First-principles data

With PET-OMAD-S+D3(BJ) (machine-learned potential), we obtain for InGa7Se4S4 in Cm (-2% uniaxial strain along [010]) a volume of 21.9 Å³/atom.
Calculations on tetragonal perovskite PbTiO3 (+1% biaxial strain in the (001) plane) with DFT (PBE) yield a volume of 14.0 Å³/atom. As measured, unstrained PbTiO3 (P4mm) has a volume of 12.62 Å³/atom (298 K, diffraction).